Calculated properties

VO2 [P42nm]; r2SCAN; largest atomic moment: 0.85 μB; magnetisation: 0.40 T; size of the spin polarisation at Fermi level: 100 %; lead of parallel spins over the best other order: 74 meV per magnetic atom
Ir<sub>24</sub>Ge<sub>2</sub>O<sub>3</sub> [P-1]; r2SCAN; density: 19.13 g/cm³; energy above competing phases: 100 meV/atom; cohesive energy: 6.65 eV/atom; states at Fermi level: 0.68 per eV per atom
Pt<sub>2</sub>GaGe [Pmc2<sub>1</sub>]; r2SCAN; shear modulus: 57 GPa; Young's modulus: 151 GPa
La [I-43m]; r2SCAN+rVV10; density: 6.54 g/cm³; energy above competing phases: 102 meV/atom; cohesive energy: 4.13 eV/atom; states at Fermi level: 1.58 per eV per atom; vs experiment: La (P63/mmc): cohesive energy = 431 kJ/mol, or 4.47 eV per atom (atomisation enthalpy); La (α-La type, P63/mmc): density = 6.15 g/cm³ (298 K)
Gd<sub>4</sub>Fe<sub>3</sub>O<sub>12</sub> [P-1]; r2SCAN (remark: the magnetic order is undecided); net magnetic moment: 0.53 μB/atom
Ba<sub>4</sub>Sr<sub>5</sub>Mn<sub>8</sub>TiO<sub>27</sub> [R3m]; r2SCAN; formation energy: -2.66 eV/atom
PtTe<sub>3</sub> [P-3m1]; r2SCAN+rVV10; volume: 26.5 Å³/atom
Ca<sub>2</sub>GaAl<sub>3</sub>O<sub>8</sub> [Pm], (010) slab; r2SCAN; surface energy: 1.07 J/m2
MoO<sub>3</sub> [P2<sub>1</sub>3]; r2SCAN+U; theoretical band gap: 3.20 eV; vs experiment: MoO3 (orthorhombic alpha-MoO3, Pnma): band gap = 3.2 eV
MnPt4 [R-3m], (0001) surface, sites: 1; RPA, on RPBE's structures; adsorption energy of H in the RPA: -0.43 eV
α-SnO [P4/nmm]; r2SCAN; density: 6.25 g/cm³; energy above competing phases: 41 meV/atom; cohesive energy: 4.41 eV/atom; vs experiment: density = 6.45 g/cm³ (tP4), cohesive energy = 837.1 kJ/mol, or 4.338 eV per atom (enthalpy of atomisation at 298.15 K)
Heusler LiNi2Ge [Fm-3m], (111) surface; r2SCAN; surface energy: 1.30 J/m2